Computed values

Task: estimate the r²SCAN result for BiMoN3 (space group Cmcm) (-2% biaxial strain in the (001) plane).
Answer: total energy per atom referenced to zero strain 8.643 meV/atom and ⟨σ∥⟩ (tension positive) -5.096 GPa

Q: What does Stillinger-Weber (force field) give for Cd3S2Se (space group Cmc21)?
A: The mean atomic volume is 25.8 A^3/atom.

Q: What does PET-MAD-S 1.6 (machine-learned potential) give for Pb3SnSTe3 (space group R3m) (remark: without LO-TO splitting)?
A: The ω_max(Γ) is 192 1/cm.

Task: estimate the HSE result for Mn2FeAl (space group F-43m).
Answer: density of states N(E) averaged over approximately EF ± 0.2 eV 0.389 states/eV per atom, spin polarisation of the electronic states near the Fermi level -41.05 %, c11 -25.60 GPa, c12 104.9 GPa, c44 92.38 GPa and largest atomic spin magnetic moment 4.279 Bohr magnetons

Q: What does r²SCAN give for KMg2Cd2P3 (space group R-3m)?
A: The E_form is -0.57 eV atom⁻¹.

Task: estimate the r2SCAN+D3(BJ) result for 1T-HfSe2 (space group P-3m1) (-0.5% uniaxial strain along [11-20]) (remark: without LO-TO splitting).
Answer: ω_max(Γ) 224 1/cm

Task: estimate the GGA-PBEsol result for LiMoOsGa (space group F-43m).
Answer: calculated E_gap 0.00 eV

Task: estimate the CAM-B3LYP result for MgHg2Te3 (space group Cmc21).
Answer: bulk elastic modulus 41 GPa

Q: What does r²SCAN give for PtGe2 (space group Pnnm) (+2% biaxial strain in the (001) plane) (remark: doubtful)?
A: The total energy per atom referenced to zero strain is 11.05 meV/atom.

Task: estimate the r2SCAN+rVV10+SOC result for Pd5GeP (space group P4/mmm).
Answer: density of states N(E) averaged over approximately EF ± 0.2 eV 0.426 states/eV per atom

Q: What does PET-OMAD-S+D3(BJ) (machine-learned potential) give for tetragonal LaVO4 (space group I41/amd) (+3% uniaxial strain along [001])?
A: The total energy per atom referenced to zero strain is 8.129 meV/atom and the uniaxial stress (tension positive) is 5.372 GPa.

Q: What does r2SCAN+D3(BJ) give for Te4As3PI4 (space group P3m1)?
A: The calculated E_gap is 1.10 eV.

Q: What does BEEF-vdW give for B20 RuGe (space group P213)?
A: The mean atomic volume is 14.7 A^3/atom.

Task: estimate the GGA-PBEsol result for ordered Ga0.25Al0.75N (space group R3m) (remark: without LO-TO splitting).
Answer: ω_max(Γ) 816 1/cm

Task: estimate the SevenNet-0 (machine-learned potential) result for SrYCd4 (space group I-4m2) (remark: without LO-TO splitting).
Answer: ω_max(Γ) 163 1/cm

Task: estimate the MACE-MPA-0 (machine-learned potential) result for Heusler TiFe2Sn (+5.4% shear strain between [001] and [110]).
Answer: lowest optical-branch frequency at the BZ center (negative for an imaginary mode) 216.0 1/cm

Q: What does rVV10 give for CB4Cl6O (space group R3m) (at 3 GPa)?
A: The lowest optical-branch frequency at the BZ center (negative for an imaginary mode) is 39.36 1/cm.

Task: estimate the MACE-MPA-0 (machine-learned potential) result for Hf3TiIn (space group Imm2) (+3% uniaxial strain along [100], other dimensions held) (remark: without LO-TO splitting).
Answer: ω_max(Γ) 159 1/cm

Task: estimate the r²SCAN result for Cu2CdSiS2Se2 (space group C2).
Answer: E_form -0.56 eV atom⁻¹

Task: estimate the MACE-MPA-0 (machine-learned potential) result for Sr2Ga3Al4Si (space group P-4m2).
Answer: mean atomic volume 21.3 A^3/atom

Q: What does GFN1-xTB (tight binding) give for ZrPt2SSe5 (space group P3m1) (+2.25% uniaxial strain along [0001]) (remark: doubtful: it relaxed to a cell whose proportions differ from the given one's by over 8%)?
A: The mean atomic volume is 20.0 A^3/atom.

Task: estimate the HSE result for Zr2CAs (space group R3m).
Answer: calculated E_gap 0.00 eV

Q: What does MS-PBEl give for Mo2IrAl9 (space group P312)?
A: The calculated E_gap is 0.00 eV.

As measured, CuGaO2 (R-3m) has a band gap of 2.55 eV (powder, optical absorption).
Task: estimate the HSE12s result for delafossite CuGaO2 (space group R-3m).
Answer: calculated E_gap 2.82 eV

Q: What does r²SCAN give for NbRu (space group Cmmm)?
A: The mass density is 10.21 g/cc, the mean NN distance is 2.706 Å, the lattice parameter a is 6.151 Å, the unit-cell parameter b is 6.765 Å, the unit-cell edge length c is 3.031 Å and the average Nb-site bond length (14 nearest neighbors) is 2.927 Å.

When unstrained SnO2 (P42/mnm) is measured, the volume is 11.92 Å³/atom (diffraction).
Task: estimate the r2SCAN-L result for rutile SnO2 (space group P42/mnm) (-2.4% biaxial strain in the (100) plane).
Answer: mean atomic volume 12.0 A^3/atom

Q: What does HSE give for ordered SrSe0.5Te0.5 (space group R3m) (remark: doubtful: it includes the strain energy of another functional's geometry)?
A: The E − E(R-3m) is 73.49 meV/atom.

Q: What does LAK give for TaV3P2 (space group I4mm)?
A: The calculated E_gap is 0.00 eV.

Task: estimate the HSE result for BaPbCdO2Br2 (space group Cm).
Answer: calculated E_gap 3.79 eV

Q: What does HSE give for Ga6P3As2Sb (space group P3m1) (remark: doubtful: it includes the strain energy of another functional's geometry)?
A: The E_form is -0.40 eV atom⁻¹.

Q: What does PBEsol+D3(BJ)-ATM+SOC give for RbAgPo (space group P4/nmm)?
A: The E_form is -0.38 eV atom⁻¹.

Q: What does HSE give for Pb2MgSnTe4 (space group P2/m) (remark: doubtful)?
A: The electron band mass is 0.22 m_0.